DFT (PBEsol) gives Ba₅Bi₂OSe (P4/mmm) (remark: without LO-TO splitting) a maximum zone-center phonon frequency (no LO-TO splitting) of 214 cm^-1. DFT (PBEsol) predicts that TaPt₅ (Cmmm) (at 4 gigapascals) (remark: without LO-TO splitting) has a maximum zone-center phonon frequency (no LO-TO splitting) of 188 cm^-1. DFT (PBEsol) predicts that zinc germanium nitride (I-42d) (remark: without LO-TO splitting) has a maximum zone-center phonon frequency (no LO-TO splitting) of 746 cm^-1. Experimentally, ZnGeN2 (Pna21) has a highest zone-centre phonon of 785.9 cm⁻¹ (single crystal, polarized micro-Raman). MACE-MPA-0 (machine-learned potential) predicts that YFe₂GeSi (I4mm) (remark: without LO-TO splitting) has a maximum zone-center phonon frequency (no LO-TO splitting) of 319 cm^-1. DFT-LDA gives antimony phosphate (Cmcm) (remark: without LO-TO splitting) a maximum zone-center phonon frequency (no LO-TO splitting) of 1051 cm^-1. In experiments on SbPO4 (monoclinic layered, P21/m), the highest zone-centre phonon is 1053 cm⁻¹ (powder, 300 K, Raman scattering). PET-MAD-S 1.6+D3(BJ) (machine-learned potential) predicts that monochlorosilane (Pmn2₁) (remark: without LO-TO splitting) has a maximum zone-center phonon frequency (no LO-TO splitting) of 2313 cm^-1. MACE-MPA-0 (machine-learned potential) predicts that BaNiSn₂ (R-3m) (at the lattice parameters of BaPdSn₂) (remark: without LO-TO splitting) has a maximum zone-center phonon frequency (no LO-TO splitting) of 124 cm^-1. DFT (PBEsol) predicts that Zr₂CoNi (P2₁/m) (at 8 gigapascals) (remark: without LO-TO splitting) has a maximum zone-center phonon frequency (no LO-TO splitting) of 247 cm^-1. r2SCAN meta-GGA predicts that Sr₃Ga₂O₆ (I4/mmm) (remark: without LO-TO splitting) has a maximum zone-center phonon frequency (no LO-TO splitting) of 652 cm^-1. SOGGA gives ordered Ga₀.₅Al₀.₅P (R-3m) (+3% isotropic strain within the (0001) plane) (remark: without LO-TO splitting) a maximum zone-center phonon frequency (no LO-TO splitting) of 453 cm^-1. r²SCAN+D3(BJ) gives Sc2SnSi3O11 (P1) (remark: without LO-TO splitting) a maximum zone-center phonon frequency (no LO-TO splitting) of 1079 cm^-1. PET-OMat-S (machine-learned potential) predicts that TiCr2CN2 (P3m1) (remark: without LO-TO splitting) has a maximum zone-center phonon frequency (no LO-TO splitting) of 788 cm^-1. DFT (PBEsol) gives LaAuS₂ (P2₁/m) (under uniaxial strain of +3.6% in the [100] direction, other dimensions fixed) (remark: without LO-TO splitting) a maximum zone-center phonon frequency (no LO-TO splitting) of 376 cm^-1. r2SCAN meta-GGA gives Pt₄Zn₃Al (I4/mmm) (remark: without LO-TO splitting) a maximum zone-center phonon frequency (no LO-TO splitting) of 305 cm^-1. optB88-vdW predicts that RuPt (P4/mmm) (remark: without LO-TO splitting) has a maximum zone-center phonon frequency (no LO-TO splitting) of 199 cm^-1. r2SCAN meta-GGA predicts that Sc₂SnSe (R-3m) (remark: doubtful: it relaxed to a cell whose proportions differ from the given one's by over 8%; without LO-TO splitting) has a maximum zone-center phonon frequency (no LO-TO splitting) of 240 cm^-1. r2SCAN meta-GGA predicts that lead(II,IV) oxide (Pbam) (remark: without LO-TO splitting) has a maximum zone-center phonon frequency (no LO-TO splitting) of 516 cm^-1. Experiment gives Pb3O4 (minium, P42/mbc) a highest zone-centre phonon of 548 cm⁻¹ (powder, 295 K, micro-Raman). r2SCAN meta-GGA predicts that Y₆C₃Se₂S (C2/m) (ε_biax = +1.5% in the (001) plane, all other strains zero) (remark: without LO-TO splitting) has a maximum zone-center phonon frequency (no LO-TO splitting) of 444 cm^-1. CHGNet 0.3.0 (machine-learned potential) predicts that Au₂CrO₂ (P-3m1) (+1% isotropic strain within the (0001) plane) (remark: without LO-TO splitting) has a maximum zone-center phonon frequency (no LO-TO splitting) of 484 cm^-1. DFT (PBEsol) gives LiSe (Cmce) (remark: without LO-TO splitting) a maximum zone-center phonon frequency (no LO-TO splitting) of 302 cm^-1. SevenNet-l3i5 (machine-learned potential) predicts that tetrapalladium sulfide (P-42₁c) ([110] axis strained uniaxially by -1%) (remark: without LO-TO splitting) has a maximum zone-center phonon frequency (no LO-TO splitting) of 268 cm^-1. HISS predicts that CrB-type yttrium monosilicide (Cmcm) (remark: without LO-TO splitting) has a maximum zone-center phonon frequency (no LO-TO splitting) of 357 cm^-1. r2SCAN meta-GGA gives Ti₆Nb₃NiPd₂ (Cmmm) (applied [100]–[001] shear of +3.38%) (remark: without LO-TO splitting) a maximum zone-center phonon frequency (no LO-TO splitting) of 265 cm^-1. PET-OMat-S (machine-learned potential) predicts that CaNi₃ZnAl (P2/m) ([100] axis strained uniaxially by -0.5%) (remark: without LO-TO splitting) has a maximum zone-center phonon frequency (no LO-TO splitting) of 363 cm^-1.